Calculated properties

formula & space group & experiment & functional & remark & volume [Å³/atom] \\
\hline
Ag2BaSeSnTe3 & P1 & - & DFT (PBEsol) & - & 31.2 \\
Hf5Ru4Zn & P4/mmm & - & DFT (r2SCAN) & - & 17.0 \\
B1 CaSe & - & - & DFT (PBEsol) & - & 25.4 \\
Cr8Ru & I4/mmm & - & DFT (PBEsol) & - & 11.5 \\
Mo2O8Zr & P-3m1 & Mo2O8Zr (C2/c): volume = 13.00 Å³/atom (diffraction) & SCAN+rVV10 & doubtful: it relaxed to a cell whose proportions differ from the given one's by over 8% & 15.3 \\
OPb2Ti3V3 & P1 & - & DFT (r2SCAN) & - & 15.5 \\
Al3Pt4Zn & I4/mmm & - & DFT (r2SCAN) & - & 14.3 \\
Al2PAs & P4/mmm & - & DFT (r2SCAN) & - & 17.1 \\
Ca3InMg & Cmcm & - & DFT (PBEsol) & - & 30.7 \\
CoPtSnU2 & Pmc21 & - & rVV10 & doubtful & 21.0 \\
Ru4V5W & P4/mmm & - & SevenNet-l3i5 (machine-learned potential) & - & 13.9 \\
Cd2P2Ra & P-3m1 & - & DFT (r2SCAN) & - & 26.8 \\
AlPTi3 & Cmcm & - & DFT (PBEsol) & - & 16.3 \\
ordered Rb2Al0.5In2.5 & I4mm & - & hybrid DFT (HSE06) & - & 37.8 \\
Al8Pt6Si & R-3 & - & r2SCAN+SOC & - & 15.8 \\
BaGe2Sb2 & C2/m & - & DFT (PBEsol) & - & 29.1 \\
V8Mo & I4/mmm & - & PET-MAD-S 1.6 (machine-learned potential) & - & 13.8 \\
NbSe6Ti2 & C2/m & - & r2SCAN+rVV10 & - & 22.6 \\
TaWMo2P4 & P3m1 & - & DFT (r2SCAN) & - & 14.8 \\
La2Sc2HfZrPt4 & C222 & - & optB88-vdW & - & 23.2 \\
AgCo3Pd2Sb6 & R-3 & - & GAM & - & 19.7 \\
MoS8SnVW & Cm & - & r2SCAN+D3(BJ) & - & 19.0 \\
BiLuO3 & Pnma & - & DFT (PBEsol) & - & 14.2 \\
ordered Ca3Sn0.5Ge0.5O & Pmma & - & DFT (PBEsol) & - & 21.2 \\